First-principles data

- Co13 Mn3 (Cmm2): r2SCAN meta-GGA density of states within about 0.4 eV of the Fermi level 1.063 states/eV per atom, spin polarisation near the Fermi level -41.04 %, largest spin moment on one atom 2.754 μB
- Co1 Mn3 Ni7 Pt1 (Pmm2): optB86b-vdW density of states within about 0.4 eV of the Fermi level 1.240 states/eV per atom, spin polarisation near the Fermi level 3.96 %, largest spin moment on one atom 3.228 μB
- Ti6Mo7 (R-3m): DFT (PBEsol) density of states within about 0.4 eV of the Fermi level 1.021 states/eV per atom
- C₂₆H₁₂Br₄FeO₂S₁₂ (C2/c), (001) in-plane biaxial strain of +1%: rVV10 density of states within about 0.4 eV of the Fermi level 0.108 states/eV per atom, spin polarisation near the Fermi level -42.40 %, largest spin moment on one atom 3.645 μB, energy relative to the unstrained cell -0.019 meV/atom, mean in-plane stress, positive in tension 0.120 GPa
- Al3 Cu1 Li1 Ni1 Y3 (P6̄2c), (0001) in-plane biaxial strain of +0.8%: BEEF-vdW density of states within about 0.4 eV of the Fermi level 0.801 states/eV per atom
- ordered HfSe₀.₅S₀.₅ (P3̄m1): HSE06 hybrid DFT density of states within about 0.4 eV of the Fermi level 0.250 states/eV per atom
- Ca4 Cu5 Ga2 Zn1 (Amm2): r2SCAN meta-GGA density of states within about 0.4 eV of the Fermi level 0.409 states/eV per atom
- TiNiAl4 (F222): r2SCAN meta-GGA density of states within about 0.4 eV of the Fermi level 0.694 states/eV per atom
- Ir2Tl5 (C2/c): OFR2 density of states within about 0.4 eV of the Fermi level 0.516 states/eV per atom
- B1 C1 W4 (P2/c): r2SCAN-L density of states within about 0.4 eV of the Fermi level 0.443 states/eV per atom
- N3 Pb3 V1 (Cmcm): vdW-DF-cx density of states within about 0.4 eV of the Fermi level 0.314 states/eV per atom
- Se8 Ta2 W1 Zr1 (P6̄m2): HSE06+D3(BJ) density of states within about 0.4 eV of the Fermi level 0.293 states/eV per atom
- Cd1 Pb2 Sn1 Te4 (Cccm), uniaxial strain ∥ [100]: +1.6%: mBEEF density of states within about 0.4 eV of the Fermi level 0.096 states/eV per atom
- As4 Nb2 Si4 Ta1 W1 (I4mm): DFT (PBEsol) density of states within about 0.4 eV of the Fermi level 0.281 states/eV per atom, shear modulus (Hill average) 115.2 GPa, Young's modulus (Hill average) 283.3 GPa, elastic constant C11 363.9 GPa, elastic constant C12 57.14 GPa, elastic constant C13 95.28 GPa
- Bi3 In3 S1 Se7 (R3m), biaxially strained by +2.25% in the (112̄0) plane, cell otherwise fixed: r2SCAN meta-GGA density of states within about 0.4 eV of the Fermi level 0.236 states/eV per atom
- orthorhombic MnCoSi: PBEsol+SOC density of states within about 0.4 eV of the Fermi level 0.623 states/eV per atom, largest spin moment on one atom 2.963 μB, largest orbital moment on one atom, in size 0.030 μB [experiment: ordered moment 2.2 μB (for Mn, roughly, in the non-collinear state)]